{"compound": "MnSbO₃", "space_group": "#160", "method": "MACE-MPA-0 (machine-learned potential)", "volume [Å³/atom]": 13.3}
{"compound": "Ga₂S₃", "space_group": "#167", "method": "PBE", "bulk modulus [GPa]": 83, "experimental value": "Ga2S3 (Cc): bulk modulus = 49 GPa (powder, high-pressure X-ray diffraction data of Lai et al.)"}